DFT results

CaIrO3-type magnesium metagermanate was studied in HSE06, where its computed E_gap equals 4.7 eV. In experiments on MgGeO3 (Pbca), the optical gap is 5.68 eV (polycrystal, 295 K, diffuse reflectance).

Ga4P2SbAs (No. 6) (superlattice period 2 + 2) was studied in PBEsol, where its E_form equals -0.3 eV per atom.